Simulation summary

At the DFT (PBE) level, CoAuSn8 in C222 shows a density of states within about 0.2 eV of the Fermi energy of 0.383 states/eV per atom.

At the DFT (PBE) level, Hf2ZrV2S10 in R3m shows a magnetization M of 0.22 μ_B/atom.

According to DFT (PBEsol), RhCo3Pt in R3m (+1.6% (0001) biaxial strain, out-of-plane dimension fixed) has a density of states within about 0.2 eV of the Fermi energy of 1.288 states/eV per atom, a spin polarization near EF of -35.09 %, a maximum local spin moment of 1.824 μB, a strain-induced change in total energy of 10.97 meV/atom and a direction-averaged in-plane stress σip (positive for tension) of 8.985 GPa.

According to SevenNet-0 (machine-learned potential), SrPb3 in Pm-3m (biaxial ε∥ = -2%, (001) plane) has a strain-induced change in total energy of 2.940 meV/atom and a direction-averaged in-plane stress σip (positive for tension) of -0.760 GPa.

At the PET-OMat-S (machine-learned potential) level, NiAg2Cu4 in I4mm (-4.5% (001) biaxial strain, out-of-plane dimension fixed) shows a strain-induced change in total energy of 50.28 meV/atom and a direction-averaged in-plane stress σip (positive for tension) of -15.23 GPa.

At the DFT (PBEsol) level, LaH3 in Fm-3m shows a density of states within about 0.2 eV of the Fermi energy of 0.038 states/eV per atom.

According to rev-vdW-DF2, Pb5Ge3O8 in Cm (biaxial ε∥ = -3%, (010) plane) has a volume of 16.9 A^3/atom.

At the DFT-LDA level, Nb6PbGe in P-6m2 (on the lattice of V6PbGe) shows a density of states within about 0.2 eV of the Fermi energy of 0.980 states/eV per atom.

At the DFT (PBE) level, a two-dimensional crystal of BiSbS3 (biaxially strained in plane by +1.5%) shows a strain-induced change in total energy of 3.404 meV/atom and an avg. in-plane σ2D (tension > 0) of 1.348 N/m.

According to r2SCAN meta-GGA, Li2S in Pn-3m has a volume of 23.7 A^3/atom. When Li2S (Fm-3m) is measured, the volume is 15.62 Å³/atom (diffraction).

According to HSE06@PBE, YGaAl2O6 in R32 has a calculated smallest direct gap of 4.388 eV.

According to LAK, ilmenite-type MnGeO3 in R-3 (at 15 GPa) has a magnetization M of 0.00 μ_B/atom.